First-principles data

tetragonal copper iron sulfide (space group P-4m2, No. 115)
functional: PBEsol
remark: doubtful
volume: 16.0 Å³ per atom
measured: volume = 18.03 Å³/atom (diffraction)

antifluorite potassium hexachlororhenate, [001] axis strained uniaxially by +1.5%
functional: MACE-MPA-0 (machine-learned potential)
remark: not the ground state
volume: 29.3 Å³ per atom
measured: unstrained K2ReCl6 (Fm-3m): volume = 26.64 Å³/atom (diffraction)

trigonal Pt3S3Se5Ti (space group P3m1, No. 156)
functional: rVV10
volume: 21.2 Å³ per atom

Ga3BP4 (space group P-4m2), P-4m2 order
functional: PET-OMAD-S (machine-learned potential)
volume: 17.7 Å³ per atom